Simulation summary

formula; symmetry; case; method; remark; result; measured
In2Al2SbAs3; P-4m2; -1.5% uniaxial strain along [001]; hybrid DFT (HSE06); -; theoretical bandgap energy 1.10 eV; -
CdHgMg2Te4; I-4; -; HISS+SOC; -; bulk elastic modulus 41 GPa; -
CHfNNb; Pmma; -; SCAN; -; volume 11.5 Å3/atom; -
NbRuAs; F-43m; -; DFT-LDA; -; "G_H 73.13 GPa; Young's modulus (Voigt–Reuss–Hill average) 196.7 GPa; elastic modulus C11 290.1 GPa; elastic modulus C12 172.3 GPa; elastic modulus C44 84.52 GPa"; -
BiSbTe5; Cm; under uniaxial strain of -3% in the [010] direction; r2SCAN+D3(BJ); -; "distance from Sb to its farthest first-shell neighbor 3.475 Å; average lateral strain 1.196 %"; -
C6K2RuTi; Fm-3m; -; DFT (r2SCAN); -; formation energy per atom 1.52 eV per atom; -
SSeTeZn3; Imm2; -; DFT (r2SCAN); -; formation energy per atom -0.76 eV per atom; -
Ag4Cl5Na; I4/mmm; under uniaxial strain of -0.75% in the [001] direction; DFT (PBEsol); -; "energy relative to the unstrained structure 0.173 meV per atom; uniaxial stress σ (positive in tension) -0.363 GPa"; -
CoRuY2Zn; Imm2; -; r2SCAN+rVV10; -; density of electronic states g(E) within roughly 0.2 eV on either side of the Fermi level 0.697 states/eV per atom; -
CsRbS2; Imm2; -; GAM; -; average electron effective mass 0.62 mₑ; -
Ag2CdSe3SiTe; Cm; (100) biaxial strain, ε = -3%; hybrid DFT (HSE06); -; "distance from Ag to its farthest first-shell neighbor 2.806 Å; strain perpendicular to the (100) plane 2.770 %"; -
YVS4; P-1; -; r2SCAN+D3(BJ)-ATM+SOC; -; volume 24.6 Å3/atom; -
wurtzite cadmium selenide; -; under uniaxial strain of +1% in the [1-100] direction; rSCAN; -; theoretical bandgap energy 1.01 eV; unstrained CdSe (α, P63mc): band gap 1.74 eV (298 K)
HfN3TiV; P3m1; (0001) biaxial strain, ε = +0.8%; PET-OMat-S (machine-learned potential); without LO-TO splitting; highest phonon wavenumber at q = 0 (without LO–TO splitting) 551 cm-1; -
HfK2O6W; Fm-3m; -; DFT (PBEsol); -; Θ_D (elastic) 574.9 K; -
MgNi2P2Y; P-3m1; -; hybrid DFT (HSE06); -; theoretical bandgap energy 0.00 eV; -
Al4Te4BrClI2; P1; -; vdW-DF3-opt1; -; volume 34.1 Å3/atom; -
MgS3Sr2; P-3m1; -; DFT (PBEsol); -; average electron effective mass 0.42 mₑ; -
Cu2Pt2Ti; I4/mmm; -; DFT (r2SCAN); -; lowest q = 0 optical phonon frequency ν_opt (minus sign if imaginary) 100.6 cm-1; -
A15 trimolybdenum silicide; Pm-3n; at the lattice parameters of Mo3Al; DFT (r2SCAN); doubtful; density of electronic states g(E) within roughly 0.2 eV on either side of the Fermi level 0.429 states/eV per atom; -
In2Na2S3Te; C2; -; DFT (PBEsol); -; static relative permittivity 8.9; -
Ni2SiO4; Fd-3m; -1.6% biaxial strain in the (110) plane; DFT (r2SCAN); -; "maximum local spin moment 1.679 Bohr magnetons; energy relative to the unstrained structure 5.908 meV per atom; mean in-plane stress (negative in compression) -6.455 GPa"; unstrained Ni2SiO4 (Pnma): ordered moment 2.08 μB (for Ni, 2 K, neutron powder diffraction)
YLu3Ni4Sb4; P-43m; -; hybrid DFT (HSE06); -; theoretical bandgap energy 0.39 eV; -
Ca2MgPd2; Immm; -; r2SCAN+D3(BJ)-ATM; -; formation energy per atom -0.66 eV per atom; -
barium hexafluorostannate; Fm-3m; (001) biaxial strain, ε = +1.6%; hybrid DFT (HSE06); -; lowest q = 0 optical phonon frequency ν_opt (minus sign if imaginary) 39.24 cm-1; -
tetragonal strontium hafnate; -; (001) biaxial strain, ε = +1%; PET-OMAD-S+D3(BJ) (machine-learned potential); -; "energy relative to the unstrained structure 2.531 meV per atom; mean in-plane stress (negative in compression) 3.035 GPa"; -
CdHgS2; C2; +2.4% biaxial strain in the (010) plane; HSE12; -; theoretical bandgap energy 1.92 eV; -
AgInIrMg; F-43m; -; hybrid DFT (HSE06); -; "density of electronic states g(E) within roughly 0.2 eV on either side of the Fermi level 0.338 states/eV per atom; avg. Fermi velocity v_F 9.526 10⁵ m/s; G_H 33.79 GPa; Young's modulus (Voigt–Reuss–Hill average) 92.92 GPa; elastic modulus C11 136.0 GPa; elastic modulus C12 117.7 GPa"; -
AlCu6Ge; P-6m2; -; hybrid DFT (HSE06); -; density of electronic states g(E) within roughly 0.2 eV on either side of the Fermi level 0.244 states/eV per atom; -
magnesium iodide; R-3m; -; PET-MAD-S 1.6+D3(BJ) (machine-learned potential); -; "average lattice thermal conductivity at 300 K 2.751 W m-1 K-1; κ_ph(300 K) perpendicular to the c axis 3.770 W m-1 K-1; c-axis lattice thermal conductivity at 300 K 0.714 W m-1 K-1; mean phonon thermal conductivity κ_ph at 300 K, excluding phonon-isotope scattering 2.753 W m-1 K-1"; -
CoPt8; I4/mmm; (001) biaxial strain, ε = -0.75%; DFT-LDA; -; theoretical bandgap energy 0.00 eV; -
As4BePbSiZn; I-4; -; DFT (PBEsol); -; formation energy per atom -0.05 eV per atom; -